Mo2SbS2 (P21/m, monoclinic), biaxial ε∥ = -3%, (001) plane by DFT-PBEsol -> atomic volume 17.8 A^3/atom [measured: unstrained Mo2SbS2 (P21/m): volume 18.68 Å³/atom (diffraction)]
ordered In0.5Ga0.5P (P3m1, trigonal) by vdW-DF -> atomic volume 25.1 A^3/atom
B4As3Sb (Cm, monoclinic), biaxial ε∥ = -2%, (001) plane by DFT-PBEsol -> atomic volume 14.2 A^3/atom
Ca4SbBiO (I4mm, tetragonal) by MACE-MPA-0 (machine-learned potential) -> atomic volume 26.9 A^3/atom
ordered W0.5Mo0.5SSe (P-6m2, hexagonal), biaxial ε∥ = -3%, (0001) plane by MACE-MPA-0+D3(BJ) (machine-learned potential) -> atomic volume 18.4 A^3/atom
ZrCoSi2 (Pmn21, orthorhombic) by DFT-PBE -> atomic volume 14.3 A^3/atom
PdIn (Pm-3m, cubic), pressurized to 2.5 GPa by DFT-PBE -> atomic volume 17.7 A^3/atom
HfSSe (P63mc) by PBE+D3(BJ) -> atomic volume 22.7 A^3/atom